Computed values

Q: What does PBE0+D3(BJ) give for Hf2 N2 O1 (100) (space group C2/m) (11.1-Å-thick slab)?
A: The conduction band minimum below the vacuum level is 2.01 eV.

Q: What does MACE-MPA-0 (machine-learned potential) give for Ga3 O6 Sc1 (space group R3)?
A: The ΔH_mix relative to Sc₂O₃ (R3̄c) and Ga₂O₃ (R3̄c) is 25.08 meV per atom.

Experiment gives ZnTe (F-43m) a formation enthalpy of -119 kJ/mol, or -0.618 eV per atom (at 298 K).
Task: estimate the PET-MAD-S 1.6 (machine-learned potential) result for zinc telluride.
Answer: formation energy per atom -0.59 eV per atom

Q: What does PBE give for a neutral vacant O site (next to 2 Sc) in Ba2 O6 Sc1 Ta1 (space group P4/mmm) (30-atom simulation cell, with respect to the elemental phases)?
A: The E_form is 5.38 eV.